{"compound": "tetragonal FePdOTe", "space_group": "P4/nmm, #129", "system": "-0.5% [110] uniaxial strain", "method": "DFT (r2SCAN)", "remark": "doubtful: it relaxed to a cell whose proportions differ from the given one's by over 8%", "D(E) averaged from about 0.2 eV below to about 0.2 eV above EF [states/eV per atom]": 0.433, "spin polarisation in the vicinity of the Fermi level [%]": -29.92, "largest single-site spin moment (m_max) [Bohr magnetons]": 3.719, "E_strain [meV per atom]": 0.316, "uniaxial stress (tension positive) [GPa]": -1.110}
{"compound": "orthorhombic HgPb₃S₃Te", "space_group": "Pmm2, #25", "method": "hybrid DFT (HSE06)", "ΔEf [eV atom⁻¹]": -0.39}
{"compound": "tetragonal Au₂LaB₂C", "space_group": "I4/mmm, #139", "method": "DFT (r2SCAN)", "D(E) averaged from about 0.2 eV below to about 0.2 eV above EF [states/eV per atom]": 0.255}
{"compound": "tetragonal Au₂Mn", "space_group": "I4/mmm, #139", "method": "MACE-MPA-0 (machine-learned potential)", "remark": "without LO-TO splitting", "highest-frequency Γ mode without LO–TO splitting [1/cm]": 160}
{"compound": "rhombohedral Y₂MgGeO₆", "space_group": "R3̄, #148", "method": "SevenNet-l3i5 (machine-learned potential)", "remark": "without LO-TO splitting", "highest-frequency Γ mode without LO–TO splitting [1/cm]": 687}
{"compound": "two-layer pseudowollastonite (CaSiO₃)", "method": "vdW-DF3-opt2", "computed smallest valence-to-conduction band gap at the same k-point [eV]": 4.770}
{"compound": "CaTaGe", "space_group": "P4/nmm", "method": "DFT (r2SCAN)", "basal-plane resistivity due to electron-phonon scattering at room temperature [μΩ·cm]": 28.96, "c-axis ρe-ph at room temperature [μΩ·cm]": 233.0, "λep": 0.415, "300 K electron mean free path [nm]": 5.562}
{"compound": "tetragonal ZrY₂Mg₃", "space_group": "P4/mmm, #123", "method": "DFT-PBEsol", "D(E) averaged from about 0.2 eV below to about 0.2 eV above EF [states/eV per atom]": 1.113, "Voigt–Reuss–Hill shear modulus [GPa]": 22.92, "VRH Young's modulus [GPa]": 59.70, "C11 [GPa]": 62.20, "C12 [GPa]": 45.67, "C13 [GPa]": 45.33}
{"compound": "tetragonal BiYO₄", "space_group": "I4₁/amd, #141", "method": "DFT-PBEsol", "remark": "doubtful", "relative permittivity εr (electronic contribution, averaged over directions)": 5.815, "orientationally averaged refractive index in the long-wavelength limit": 2.412}
{"compound": "tetragonal Al₂RhTi", "space_group": "I4/mmm, #139", "system": "under 4.5 GPa", "method": "DFT (r2SCAN)", "mean atomic volume [Å^3/atom]": 14.2}
{"compound": "h-BN", "space_group": "P6₃/mmc, #194", "system": "biaxially strained by -1.2% in the (0001) plane", "method": "rev-vdW-DF2", "remark": "without LO-TO splitting", "highest-frequency Γ mode without LO–TO splitting [1/cm]": 1413, "lab value": "unstrained BN (hexagonal, P63/mmc): highest zone-centre phonon 1370 cm⁻¹ (Lorentz oscillator parameters from literature infrared data)"}
{"compound": "triclinic Ca₂AsP₃N₈", "space_group": "P1, #1", "method": "DFT (r2SCAN)", "remark": "doubtful", "hole effective mass (harmonic mean over directions) [m_0]": 1.305}
{"compound": "orthorhombic CrV₃", "space_group": "Immm, #71", "method": "DFT-PBEsol", "mean atomic volume [Å^3/atom]": 12.4}
{"compound": "hexagonal ordered Si₀.₅Ge₀.₅", "space_group": "P6₃mc, #186", "method": "GFN1-xTB (tight binding)", "remark": "without LO-TO splitting", "highest-frequency Γ mode without LO–TO splitting [1/cm]": 334, "lab value": "Si0.5Ge0.5 (diamond-type random alloy, Fd-3m): highest zone-centre phonon 490 cm⁻¹ (film, 300 K, Raman scattering)"}
{"compound": "trigonal InLiRbCsH₆", "space_group": "P3m1, #156", "system": "biaxially strained by -0.8% in the (0001) plane", "method": "DFT (LDA)", "computed energy band gap [eV]": 1.23}
{"compound": "Zr2Au2GaAl", "space_group": "P-6m2", "method": "MACE-MPA-0 (machine-learned potential)", "lowest ω_opt(Γ) (< 0 if imaginary) [1/cm]": -74.46}